Calculated properties

Formula  Space group  System  Method  Remark  Result  measured
Ge₅Si  Imm2, No. 44  (001)-plane biaxial strain: +0.75%  r²SCAN  doubtful  mean electron mass 0.13 m_e  -
Y₃In₅N₈  Cmm2, No. 35  -  GLLB-SC  doubtful  hole mass (harmonic mean over directions) 0.621 m_e  -
K₆ZnTe₄  P6₃mc, No. 186  (0001)-plane biaxial strain: -1%  PET-MAD-S 1.6 (machine-learned potential)  -  energy relative to the unstrained cell 0.630 meV/atom; mean in-plane stress, positive in tension -0.276 GPa  -
Ge₄SSeTe₂  C2/m, No. 12  -  PBE  -  calculated band gap 0.29 eV  -
Na₂PtC₂  P3̄m1, No. 164  -  optB88-vdW  doubtful  hole mass (harmonic mean over directions) 0.551 m_e  -
RbBr  Pm-3m  +4.5% shear strain between [001] and [110]  r²SCAN  -  energy relative to the unstrained cell 1.721 meV/atom; shear stress 0.351 GPa  -
CuGaPCl  R3m, No. 160  under uniaxial strain of +3% in the [0001] direction  PBE  -  energy relative to the unstrained cell 4.626 meV/atom; uniaxial stress, positive in tension 2.467 GPa  -
ordered Ge₀.₅Si₂.₅N₄  Pm, No. 6  (010)-plane biaxial strain: +2.4%  LDA  -  lattice constant a 7.823 Å; lattice constant b 2.898 Å; lattice constant c 7.847 Å; density 3.497 g/cm³; mean distance to the nearest neighbour 1.754 Å; shortest distance from Ge to its first shell of neighbours 1.806 Å  -
Ge₂SbGaS₅  P3m1, No. 156  -  r²SCAN  doubtful: it includes the strain energy of another functional's geometry  energy of formation -0.31 eV/atom  -
GaBN2  P3m1  +0.8% biaxial strain in the (0001) plane  r²SCAN  -  strain normal to the (0001) plane -0.240 %  -
ordered Si₀.₅Ge₀.₂₅Sn₀.₂₅  P3m1, No. 156  under uniaxial strain of -2.25% in the [11̄00] direction  WC  -  density of states within about 0.2 eV of the Fermi level 0.127 states/eV per atom; energy relative to the unstrained cell 3.212 meV/atom; uniaxial stress, positive in tension -1.823 GPa  -
ordered Sn₀.₅Ge₀.₂₅Si₀.₂₅  Pm, No. 6  uniaxially strained by -3% along [001], zero transverse strain  MACE-MPA-0 (machine-learned potential)  -  energy relative to the unstrained cell 8.121 meV/atom; uniaxial stress, positive in tension -3.200 GPa  -
Al₃PAs₂  Imm2, No. 44  -  PBEsol  -  bulk modulus 77 GPa  -
PbNiSn  I4₁/acd, No. 142  -  PBE  -  lattice constant a 6.498 Å; lattice constant c 24.66 Å  -
Nb₃VO₈  C222, No. 21  -  PBEsol  -  density 5.615 g/cm³; mean distance to the nearest neighbour 1.964 Å; lattice constant a 5.595 Å; lattice constant b 8.654 Å; lattice constant c 5.590 Å; mean distance from the V site to its 6 nearest neighbours 2.002 Å  -
RbCuVN2  P-4m2  -  SevenNet-0 (machine-learned potential)  without LO-TO splitting  top optical phonon 376 cm-1  -
ZnSnO3  Cm  -  rigid-ion Morse (force field)  doubtful: it relaxed to a cell whose proportions differ from the given one's by over 8%  lowest optical phonon at the zone centre (negative if imaginary) -63.20 cm⁻¹  -
CdCoGaO₄  Pnma, No. 62  -  PBE+U  -  largest spin moment on one atom 0.000 μB  -
YNbFe₄  F4̄3m, No. 216  -  r²SCAN  -  net moment 1.12 μB/atom  -
zinc silicon nitride  R3m, No. 160  -  PET-MAD-S 1.6 (machine-learned potential)  -  shear modulus (Hill average) 98.30 GPa; Young's modulus (Hill average) 250.7 GPa; elastic constant C11 347.9 GPa; elastic constant C12 112.5 GPa; elastic constant C13 95.46 GPa; elastic constant C33 369.8 GPa  -
HfWTi₂Si₄  Pm, No. 6  (001)-plane biaxial strain: +1.5%  PBEsol  -  longest distance from Hf to its first shell of neighbours 2.783 Å; strain normal to the (001) plane -1.394 %  -
SrSeS  Cc, No. 9  -  LDA  -  mean electron mass 0.20 m_e  -
bcc Fe  Im-3m  -  WC  -  density of states within about 0.2 eV of the Fermi level 0.949 states/eV per atom; mean Fermi velocity 4.210 10⁵ m/s; spin polarisation near the Fermi level 43.26 %; largest spin moment on one atom 2.109 μB  ordered moment = 2.2 μB (for Fe, neutron scattering)
Sn3Ge5  P3m1  +1% biaxial strain in the (0001) plane  PBE  -  energy relative to the unstrained cell 1.945 meV/atom; mean in-plane stress, positive in tension 1.077 GPa  -